* Na2LiInI4 (sodium lithium indium iodide) [I4/mmm]: DFT-PBEsol CBM effective mass 0.22 m0
* Nb6RhAu [Pm-3]: DFT-r2SCAN incompressibility 205 GPa
* barium zinc oxysulfide [P6_3mc]: DFT-PBEsol lowest Γ-point phonon frequency excluding acoustic modes (imaginary reported as negative) 50.04 1/cm, mean high-frequency relative permittivity 5.148, direction-averaged n(0) 2.269, n_e − n_o -0.243
* Hf2TaSe4Te2 [C2/m]: DFT (LDA) (remark: doubtful) electronic DOS in a window of about ±0.2 eV centered on the Fermi energy 0.418 states/eV per atom
* Y3Sc2InN6 [C2/m], +2.4% uniaxial strain along [010]: DFT-r2SCAN (remark: doubtful) mean high-frequency relative permittivity 8.626, direction-averaged n(0) 2.937
* AgInSTe [I212121]: DFT-PBEsol Debye characteristic temperature from elastic data 175.7 K
* perovskite Ti3AlC: DFT-r2SCAN electronic DOS in a window of about ±0.2 eV centered on the Fermi energy 0.568 states/eV per atom, polycrystalline shear modulus in the Voigt-Reuss-Hill approximation 107.3 GPa, Young's modulus (Voigt–Reuss–Hill average) 263.7 GPa, elastic tensor component C11 335.2 GPa, elastic tensor component C12 75.13 GPa, elastic tensor component C44 94.38 GPa [measured: shear modulus = 83.4 GPa (powder), Young's modulus = 208.9 GPa (powder)]
* intermetallic Lu3HfPd4 [Cm], -0.8% uniaxial strain along [001]: DFT-PBEsol (remark: without LO-TO splitting) highest optical phonon frequency at Γ 167 1/cm
* YPt3P [P4mm], -2% biaxial strain in the (001) plane: r2SCAN+SOC calculated energy gap 0.00 eV
* Al5PAsSb3 [Imm2], at 3 GPa: r2SCAN+D3(BJ) (remark: doubtful) ε(0) 10.8
* VTaSi [P4/nmm]: DFT-PBEsol electronic DOS in a window of about ±0.2 eV centered on the Fermi energy 0.765 states/eV per atom, direction-averaged Drude plasma frequency 3.805 eV, unscreened plasma energy in the basal plane 4.311 eV, Drude plasma energy ħω_p along the c axis 2.500 eV, orientation-averaged ρλ product 13.32 10⁻¹⁶ Ω m², ab-plane ρ × λ 11.12 10⁻¹⁶ Ω m²
* barium aluminum niobate [Fm-3m]: SevenNet-0 (machine-learned potential) incompressibility 153 GPa